Computed values

With r²SCAN, we obtain for LiAgO in C2/c, No. 15 (at a pressure of 2.5 GPa) a mean atomic volume of 12.6 Å^3/atom.
Calculations on Ge in I4/mmm with LDA yield a mean atomic volume of 23.6 Å^3/atom. Measurements on Ge (Fd-3m) find a volume of 22.64 Å³/atom (298 K, diffraction).